Computed values

[PBEsol] rutile HfO2 (P42/mnm), (001) surface, 4.8 Å film: electron affinity = 2.2 eV; vs experiment: HfO2 (phase not stated): electron affinity = 2.7 eV
[PBEsol] NaBaBi (No. 189), (10-10)-oriented surface, 14.8 Å film: electron affinity = 2.4 eV
[HSE06@PBE] AlN, (10-10)-oriented surface, 5.4 Å film: electron affinity = 2.8 eV; vs experiment: AlN (P63mc): electron affinity = 1.9 eV
[HSE06@PBE] ordered Hf0.5Zr0.5S2 (No. 12), 2D form, 1 layer: electron affinity = 4.7 eV
[PBEsol] CdTe, (110) film, about 14 Å thick: electron affinity = 4.0 eV
[PBE] ordered Ga0.5Al0.5P (No. 156), (11-20)-oriented surface, 3.9 Å film: electron affinity = 3.8 eV
[PBE] lonsdaleite Si, (0001)-oriented surface, 6.3 Å film, hydrogen-capped: electron affinity = 3.6 eV
[PBEsol] Sc2O3 (R-3c), (0001) surface, 9.4 Å film: electron affinity = 4.0 eV
[PBE+D3] Ga2AlP3 (No. 119), (100)-oriented surface, 7.7 Å film: electron affinity = 4.1 eV
[PBE+D3(BJ)] beta-GaSe (P63/mmc), sheet, 3 layers: electron affinity = 4.0 eV; vs experiment: GaSe (phase not stated): electron affinity = 3.35 eV
[WC] GaInO3 (No. 161), (11-20)-oriented surface, 7.9 Å film: electron affinity = 5.5 eV
[HSE06@PBE] Ga2AlN3 (No. 156), (11-20)-oriented surface, 6.3 Å film: electron affinity = 3.5 eV
[HSE06@PBE] In2GaAlN4 (No. 156), (11-20)-oriented surface, 8.4 Å film: electron affinity = 4.4 eV
[LDA] AlSb, (110)-oriented surface, 8.8 Å film: electron affinity = 4.2 eV; vs experiment: electron affinity = 3.6 eV ((110) face, photoelectric threshold minus the band gap)
[LDA] Bi2O2Se (No. 139), (101)-oriented surface, 7.4 Å film: electron affinity = 3.4 eV
[HSE06@PBE] vacancy-ordered double perovskite Rb2SnBr6 (Fm-3m), (111) surface, 18.4 Å film: electron affinity = 4.7 eV
[PBE] GeSc2Se2Te2 (No. 44), (100)-oriented surface, 8.4 Å film: electron affinity = 4.1 eV
[PBE] Si2Ge2H, 2D form, with F for the outermost H: electron affinity = 6.6 eV
[PBE+D3(BJ)] PbI2 (No. 186), 2D form, 1 layer: electron affinity = 3.7 eV
[LDA] anatase-type ZrO2 (No. 141), (001)-oriented surface, 5.4 Å film: electron affinity = 2.9 eV; vs experiment: ZrO2 (phase not stated): electron affinity = 2.07 eV
[PBE] gray antimony (Sb), (0001)-oriented surface, 3.7 Å film: electron affinity = 4.1 eV
[LDA] alpha-SnO (No. 129), 2D form, 2 layers: electron affinity = 3.7 eV; vs experiment: SnO (P4/nmm): electron affinity = 3.8 eV (printed film about 4 nm thick, UPS)
[r2SCAN+rVV10] BiNbS2Se2 (No. 6), 2D form, 3 layers (remark: doubtful): electron affinity = 5.4 eV
[LAK] InN, (110) film, about 11 Å thick, with Al for the outermost In: electron affinity = 4.7 eV